First-principles data

MACE-MPA-0+D3(BJ) (machine-learned potential) gives YLuGa2O6 (I-42m) (remark: without LO-TO splitting) a maximum zone-center phonon frequency (no LO-TO splitting) of 763 cm-1.
PBE+D3(BJ) predicts that CdZnAsI (P3m1) (remark: without LO-TO splitting) has a maximum zone-center phonon frequency (no LO-TO splitting) of 248 cm-1.
revPBE+D3(BJ) predicts that Al3AsSb2 (Imm2) (remark: without LO-TO splitting) has a maximum zone-center phonon frequency (no LO-TO splitting) of 358 cm-1.
rVV10 predicts that HfSSe (P3m1) (+2% [11-20] uniaxial strain) (remark: without LO-TO splitting) has a maximum zone-center phonon frequency (no LO-TO splitting) of 286 cm-1.
Stillinger-Weber (force field) predicts that a nanosheet of ordered W0.5Mo0.5Te2 (biaxially strained in plane by +0.8%) (remark: without LO-TO splitting) has a maximum zone-center phonon frequency (no LO-TO splitting) of 315 cm-1.
MACE-MPA-0 (machine-learned potential) gives ordered PtIrGe0.5Si1.5 (Pm) (remark: without LO-TO splitting) a maximum zone-center phonon frequency (no LO-TO splitting) of 397 cm-1.
DFT-PBEsol predicts that ordered Sn0.25Si0.25Ge0.5 (I-42d) (remark: without LO-TO splitting) has a maximum zone-center phonon frequency (no LO-TO splitting) of 390 cm-1.
DFT (LDA) predicts that GaAlNAs (P3m1) (remark: doubtful: differences from other cells or methods may come from unequal k-meshes, smearings or other settings; without LO-TO splitting) has a maximum zone-center phonon frequency (no LO-TO splitting) of 545 cm-1.
PET-OMAD-S (machine-learned potential) gives Pt3NiAl4 (R3) ((0001) biaxial strain, ε = +1%) (remark: without LO-TO splitting) a maximum zone-center phonon frequency (no LO-TO splitting) of 353 cm-1.
Stillinger-Weber (force field) gives ordered Hg0.5Cd0.5Se0.5Te0.5 (P3m1) (remark: without LO-TO splitting) a maximum zone-center phonon frequency (no LO-TO splitting) of 240 cm-1.
DFT-PBEsol gives TiPd2Zn (Fm-3m) (remark: without LO-TO splitting) a maximum zone-center phonon frequency (no LO-TO splitting) of 216 cm-1.
DFT-r2SCAN predicts that hexagonal close-packed titanium ((0001) biaxial strain, ε = -2.4%) (remark: without LO-TO splitting) has a maximum zone-center phonon frequency (no LO-TO splitting) of 192 cm-1.
DFT (LDA) predicts that a nanosheet of tin(IV) selenide (SnSe2) (biaxially strained in plane by +1.2%) (remark: without LO-TO splitting) has a maximum zone-center phonon frequency (no LO-TO splitting) of 257 cm-1.
DFT-PBEsol predicts that KNaF2 (R-3m) (+2.25% shear strain between [11-20] and [0001]) (remark: without LO-TO splitting) has a maximum zone-center phonon frequency (no LO-TO splitting) of 284 cm-1.
GFN1-xTB (tight binding) predicts that ZrSi5N8 (Pm) (remark: without LO-TO splitting) has a maximum zone-center phonon frequency (no LO-TO splitting) of 948 cm-1.
PBEsol+D3 predicts that gray selenium (Se) ((0001) biaxial strain, ε = +0.8%) (remark: without LO-TO splitting) has a maximum zone-center phonon frequency (no LO-TO splitting) of 201 cm-1. In experiments on unstrained Se (trigonal, P3121), the highest zone-centre phonon is 237 cm⁻¹ (A1 mode, Raman scattering).
GFN1-xTB (tight binding) predicts that SnSi9 (I-4m2) (remark: without LO-TO splitting) has a maximum zone-center phonon frequency (no LO-TO splitting) of 457 cm-1.
DFT-PBEsol gives GaAl2As3 (Imm2) (remark: without LO-TO splitting) a maximum zone-center phonon frequency (no LO-TO splitting) of 356 cm-1.
PET-OMat-S (machine-learned potential) predicts that V4HCl (P-1) (remark: without LO-TO splitting) has a maximum zone-center phonon frequency (no LO-TO splitting) of 875 cm-1.
MACE-MPA-0 (machine-learned potential) predicts that Ba2MnCrO6 (P4/mmm) (remark: without LO-TO splitting) has a maximum zone-center phonon frequency (no LO-TO splitting) of 542 cm-1.
SevenNet-0 (machine-learned potential) gives wurtzite aluminum arsenide (P6_3mc) (remark: without LO-TO splitting) a maximum zone-center phonon frequency (no LO-TO splitting) of 307 cm-1. As measured, AlAs (zinc blende, F-43m) has a highest zone-centre phonon of 363 cm⁻¹ (Raman).
DFT-r2SCAN gives carbon (C) (Fd-3m) (remark: without LO-TO splitting) a maximum zone-center phonon frequency (no LO-TO splitting) of 1323 cm-1. As measured, it has a highest zone-centre phonon of 1332 cm⁻¹ (diamond, single crystal, Raman).
PET-MAD-S 1.6+D3(BJ) (machine-learned potential) gives silicon ditelluride (SiTe2) (Ibam) (remark: without LO-TO splitting) a maximum zone-center phonon frequency (no LO-TO splitting) of 416 cm-1.
GFN1-xTB (tight binding) gives gallium(III) nitride (GaN) (remark: without LO-TO splitting) a maximum zone-center phonon frequency (no LO-TO splitting) of 461 cm-1. In the lab, it shows a highest zone-centre phonon of 692 cm⁻¹ (300 K, inelastic x-ray scattering).